First-principles data

[DFT (PBEsol)] Ruddlesden–Popper Co2Sr3O5Cl2, +2% equibiaxial strain in (001) (remark: doubtful): largest single-site spin moment (m_max) = 1.609 μ_B, energy difference ΔE with respect to the unstrained lattice = 5.072 meV/atom
[DFT (PBEsol)] hexagonal YSeH (P-6m2, hexagonal), +2.4% uniaxial deformation along [11-20]: unit-cell parameter c = 3.832 angstrom, crystal density = 5.781 g/cm3, average distance from each atom to its closest neighbor = 2.419 angstrom, shortest H–X distance (X in the first shell) = 2.185 angstrom, longest H–neighbour distance in the first coordination sphere = 2.219 angstrom, strain averaged over the two transverse directions = -0.461 %; vs experiment: unstrained YSeH (P-6m2): c = 3.888 Å
[HSE06@PBE] tetragonal ordered W0.75Mo0.25O3 (I4mm, tetragonal), -2.4% axial strain along [110] at fixed cross-section: theoretical minimum direct energy gap = 1.999 eV
[DFT-LDA] trigonal Nb3Ti3C4 (P3m1, trigonal): D(E) averaged from about 0.2 eV below to about 0.2 eV above EF = 0.617 states/eV per atom
[PET-OMat-S (machine-learned potential)] monoclinic Al4N2PAs (Pm, monoclinic): heat of formation = -0.6 eV/atom
[non-SCC DFTB (tight binding)] α-quartz silica (P3_221, trigonal): structural energy difference relative to the P6322 form = -9.86 meV/atom
[DFT (PBEsol)] orthorhombic Co12NbTi3 (Cmmm, orthorhombic), -1.5% equibiaxial strain in (010): D(E) averaged from about 0.4 eV below to about 0.4 eV above EF = 1.228 states/eV per atom, energy difference ΔE with respect to the unstrained lattice = 8.338 meV/atom, ⟨σ∥⟩ (tension positive) = -7.868 GPa
[DFT (PBE)] monoclinic ScAlO3 (scandium aluminate) (Cm, monoclinic), +2% (100) biaxial strain, out-of-plane dimension fixed: average distance from each atom to its closest neighbor = 1.895 angstrom, shortest O–X distance (X in the first shell) = 1.846 angstrom, longest O–neighbour distance in the first coordination sphere = 2.219 angstrom
[rSCAN] orthorhombic HfSnO4 (Cmmm, orthorhombic): heat of formation = -2.8 eV/atom
[r2SCAN meta-GGA] hexagonal LiHg3 (P6_3/mmc, hexagonal), using the Hg3Ga cell parameters: D(E) averaged from about 0.2 eV below to about 0.2 eV above EF = 0.287 states/eV per atom
[DFT-LDA] K4CdP2 (R-3m): atomic volume = 33 Å3/atom
[LAK] rhombohedral AlBiO3 (R3m, rhombohedral): theoretical E_gap = 3.2 eV